Formula, Space group, System, experimental value, Functional, Remark, Result
NbV4Rh5, P4/mmm, -, -, optPBE-vdW, -, electronic density of states near the Fermi level (within about 0.2 eV) 1.091 states/eV per atom
C5H10N10O2, P-1, -, -, HSE06+D3, doubtful, effective mass of electrons 5.87 m_e
Ag2CuRu2, I4/mmm, -, -, HSE06, -, electronic density of states near the Fermi level (within about 0.2 eV) 0.588 states/eV per atom
Ge6H16O4P2, P-1, -, -, vdW-DF-cx, doubtful: it includes the strain energy of another functional's geometry, ΔE_f -0.3 eV/atom
ZrSi3S8, P-3m1, -, -, r2SCAN+D3(BJ), -, lattice parameter along the a axis 6.781 angstrom; c 5.831 angstrom; ρ_calc 3.089 g/cm³; mean nearest-neighbour distance 2.353 angstrom
Y2Ir2Co, Immm, -, -, PBEsol, -, electronic density of states near the Fermi level (within about 0.2 eV) 1.083 states/eV per atom; spin polarization near the Fermi level -43.36 %; maximum site-projected spin moment 1.132 μ_B; m_L (most magnetic element) 0.108 μ_B
La4GeSi3, Pmm2, -, -, HSE06, -, mean atomic volume 26 A^3/atom
La2SnBr2, R-3m, "+2% biaxial strain parallel to (0001), zero out-of-plane strain", -, HSE06+D3, -, calculated minimum direct band gap 1.008 eV; strain energy per atom 6.416 meV per atom; average in-plane stress (tensile positive) 1.416 GPa
K3Ag2AuAs2, C2/m, +1.2% biaxial strain in the (001) plane, -, HSE06, -, calculated minimum direct band gap 1.617 eV
A15 Ti3Ir, Pm-3n, +1% uniaxial strain along [001], -, r2SCAN+SOC, -, electronic density of states near the Fermi level (within about 0.2 eV) 1.241 states/eV per atom; strain energy per atom 0.141 meV per atom; stress along the uniaxial loading direction (positive for tension) 0.412 GPa
hcp Al, P63/mmc, "+1.6% uniaxial strain along [0001], other dimensions held", "unstrained Al (phase not stated): band gap 0 eV (a metal, no gap)", LDA, -, calculated band gap E_g 0.0 eV
Sr2In6Pb, P-3m1, -, -, r2SCAN+rVV10+SOC, -, mean atomic volume 29 A^3/atom
CsCl-type ScAs, Pm-3m, -, ScAs (Fm-3m): volume 20.39 Å³/atom (diffraction), rSCAN, -, mean atomic volume 19 A^3/atom
Nb4V2Mo3, P-3m1, -, -, SCAN+rVV10, -, electronic density of states near the Fermi level (within about 0.2 eV) 1.014 states/eV per atom
L10 NbIr, -, "uniaxially strained by +2% along [001], zero transverse strain", -, r2SCAN, -, mean nearest-neighbour distance 2.828 angstrom; shortest center-to-vertex distance in the Nb coordination polyhedron 2.828 angstrom; first-shell Nb bond distance (max.) 2.860 angstrom
Ca2MgSi2Se7, P-421m, -, -, SCAN, doubtful: it includes the strain energy of another functional's geometry, ΔE_f -1.2 eV/atom
MgMoN2, P6_3/mmc, +3% biaxial strain parallel to (0001), -, optB88-vdW, doubtful: the gap is so narrow that the bands may be inverted, orientationally averaged effective hole mass (harmonic average) 0.405 m_e
Zr5Ni4Al, P4/m, -0.8% [110] uniaxial strain, -, optPBE-vdW, -, electronic density of states near the Fermi level (within about 0.2 eV) 0.717 states/eV per atom
La3Ni2O7, I4/mmm, -, La3Ni2O7 (Cmcm): volume 12.56 Å³/atom (diffraction), r2SCAN+rVV10, -, mean atomic volume 12 A^3/atom
hexagonal gadolinium sesquioxide, P-3m1, -1.6% biaxial strain parallel to (11-20), unstrained Gd2O3 (Ia-3): band gap 5.2 eV, r2SCAN, -, calculated band gap E_g 4.1 eV
ZrTi5AlSb2, Amm2, -, -, PBEsol, -, mean atomic volume 19 A^3/atom
TiMnO4, P2_1/c, +2% biaxial strain parallel to (001), -, TPSS, -, net magnetization 0.0 μB per atom
CaNi2Sb2, P4/nmm, -, -, r2SCAN, -, ΔE_f -0.5 eV/atom
Rb2SBr4, I4/mmm, [100]–[001] shear strain: +4.5%, -, r2SCAN, doubtful: two programs disagree under PBEsol, orientationally averaged effective hole mass (harmonic average) 6.717 m_e
VReFe4, F-43m, -, -, r2SCAN, doubtful, m_L (most magnetic element) 0.061 μ_B
NbSn2S3Te2Se, Cm, -, -, MACE-MPA-0 (machine-learned potential), doubtful: it includes the strain energy of another functional's geometry, ΔE_f -0.3 eV/atom
CoPt4Zn, P4/mmm, -, -, PET-OMat-S (machine-learned potential), -, ΔE_f -0.3 eV/atom
TiNi4Al5, P4/mmm, -, -, PBEsol, -, electronic density of states near the Fermi level (within about 0.2 eV) 0.501 states/eV per atom; Voigt–Reuss–Hill shear modulus 80.71 GPa; E_Hill 206.7 GPa; stiffness matrix element C11 216.7 GPa; stiffness matrix element C12 127.5 GPa; stiffness matrix element C13 127.8 GPa
Ba3CaHf2S8, P-3m1, -, -, TPSS, -, calculated band gap E_g 2.4 eV
KZnCoH6, P312, -, -, r2SCAN, -, effective mass of electrons 1.25 m_e
RbSc2TlSe4, P-6m2, -, -, rMS-RPBEl, -, ΔE_f -1.4 eV/atom
indium orthotantalate (InTaO4), Cmcm, -, -, PBEsol, -, effective mass of electrons 0.58 m_e